First-principles data

tetragonal Mn2PtSn [I-4m2]; DFT-PBE; volume 16 Å³/atom
Zr3Ge [Cmcm]; DFT (r2SCAN); volume 21 Å³/atom
V3F8 [C2/m]; r²SCAN+U; volume 13 Å³/atom
Sr11Bi3N3Te2 [P4mm, no. 99]; DFT (r2SCAN); volume 31 Å³/atom
lanthanum aluminum molybdenum oxide La2AlMoO6 [P2_1/c, no. 14]; DFT (r2SCAN); volume 12 Å³/atom
vanadium(III) fluoride [R-3c, no. 167]; r²SCAN+U; volume 13 Å³/atom; vs experimental value: volume = 12.95 Å³/atom (diffraction)
magnesium chromium sulfide Mg2Cr5S7 [Cm, no. 8]; DFT (r2SCAN); volume 17 Å³/atom
TaNCl [Pmmn, no. 59]; DFT (r2SCAN); volume 18 Å³/atom